First-principles data

r2SCANh gives chalcopyrite MgSiAs2 a clamped-ion dielectric permittivity ε(∞) of 8.26, a frequency of the softest optical mode at the Brillouin-zone center of 88 cm⁻¹ and an ω_max(Γ) with LO–TO splitting of 423 cm⁻¹.
HSEsol gives LaGaTe2 (P2_1/m) a clamped-ion dielectric permittivity ε(∞) of 13.74, a frequency of the softest optical mode at the Brillouin-zone center of 58 cm⁻¹ and an ω_max(Γ) with LO–TO splitting of 199 cm⁻¹.
PBEsol+U, on the structure from r2SCAN+U predicts that Ba4Mo3O10 (I4/mmm) has a clamped-ion dielectric permittivity ε(∞) of 6.76.
Experimentally, InP (F-43m) has an electronic permittivity of 9.52 (single crystal, optical value extrapolated to zero energy). r2SCANh gives zinc-blende InP (F-43m) a clamped-ion dielectric permittivity ε(∞) of 9.08, a frequency of the softest optical mode at the Brillouin-zone center of 300 cm⁻¹ and an ω_max(Γ) with LO–TO splitting of 345 cm⁻¹.
r2SCAN0 predicts that benitoite-type BaSi4O9 has a clamped-ion dielectric permittivity ε(∞) of 2.62, a frequency of the softest optical mode at the Brillouin-zone center of 80 cm⁻¹ and an ω_max(Γ) with LO–TO splitting of 1213 cm⁻¹.
DFT (r2SCAN) predicts that Cd(OH)Cl (P-3m1) has a clamped-ion dielectric permittivity ε(∞) of 3.31.
hybrid DFT (HSE06) gives Sr3Al2O6 (P1) a clamped-ion dielectric permittivity ε(∞) of 2.68, a frequency of the softest optical mode at the Brillouin-zone center of 78 cm⁻¹ and an ω_max(Γ) with LO–TO splitting of 924 cm⁻¹.
hybrid DFT (HSE06) gives Mg4Nb2O9 (P2_1/c) a clamped-ion dielectric permittivity ε(∞) of 3.97, a frequency of the softest optical mode at the Brillouin-zone center of -77 cm⁻¹ and an ω_max(Γ) with LO–TO splitting of 852 cm⁻¹.
r2SCANh predicts that HfSnO4 (P2/c) has a clamped-ion dielectric permittivity ε(∞) of 4.04, a frequency of the softest optical mode at the Brillouin-zone center of 119 cm⁻¹ and an ω_max(Γ) with LO–TO splitting of 775 cm⁻¹.
As measured, ZnGa2O4 (Fd-3m) has an electronic permittivity of 3.78 (single crystal, infrared ellipsometry). r2SCANh gives spinel ZnGa2O4 a clamped-ion dielectric permittivity ε(∞) of 3.67, a frequency of the softest optical mode at the Brillouin-zone center of 136 cm⁻¹ and an ω_max(Γ) with LO–TO splitting of 725 cm⁻¹.
r2SCANh predicts that PbTi3O7 (P2_1/m) has a clamped-ion dielectric permittivity ε(∞) of 5.56, a frequency of the softest optical mode at the Brillouin-zone center of 53 cm⁻¹ and an ω_max(Γ) with LO–TO splitting of 928 cm⁻¹.
DFT (r2SCAN) predicts that BaYZn3GaO7 (P63mc) has a clamped-ion dielectric permittivity ε(∞) of 3.77, a frequency of the softest optical mode at the Brillouin-zone center of -63 cm⁻¹ and an ω_max(Γ) with LO–TO splitting of 685 cm⁻¹.